Simulation summary

Q: What does MACE-MPA-0 (machine-learned potential) give for mercury telluride (HgTe) [P3_221, no. 154] (remark: without LO-TO splitting)?
A: The highest Γ-point phonon frequency is 166 cm^-1.
In the lab, HgTe (zinc blende, F-43m) shows a highest zone-centre phonon of 116 cm⁻¹ (film, 1.5 K, resonant Raman scattering).

Q: What does PBEsol0 give for Rb4HCl2Br [P2/m, no. 10]?
A: The theoretical energy gap is 5.1 eV.

Q: What does DD-RSH-CAM give for nickel metasilicate (NiSiO3) [R-3, no. 148] (-0.75% uniaxial strain along [0001])?
A: The max. atomic spin moment ms is 1.839 Bohr magnetons.

Q: What does PET-OMAD-S (machine-learned potential) give for CuGeAs2 [I-42d, no. 122]?
A: The shear modulus (VRH average) is 12.07 GPa, the Hill Young's modulus EH is 34.35 GPa, the elastic stiffness constant C11 is 82.26 GPa, the elastic stiffness constant C12 is 75.44 GPa, the elastic stiffness constant C13 is 66.55 GPa and the elastic stiffness constant C33 is 85.65 GPa.

Task: estimate the r2SCAN+SOC result for Cs2GaF5 [P4/mmm].
Answer: directionally averaged hole effective mass (harmonic mean) 4.764 m_e

Task: estimate the r2SCAN+SOC result for In2Al4AsSb5 [P3m1, no. 156].
Answer: ΔHf -0.3 eV/atom

Q: What does r²SCAN give for Ni5Ag [P4/mmm, no. 123] (remark: without LO-TO splitting)?
A: The highest Γ-point phonon frequency is 286 cm^-1.

Task: estimate the PBEsol result for La4Fe2Zn2BC [I4/mmm, no. 139].
Answer: net magnetic moment μ 0.1 μB/atom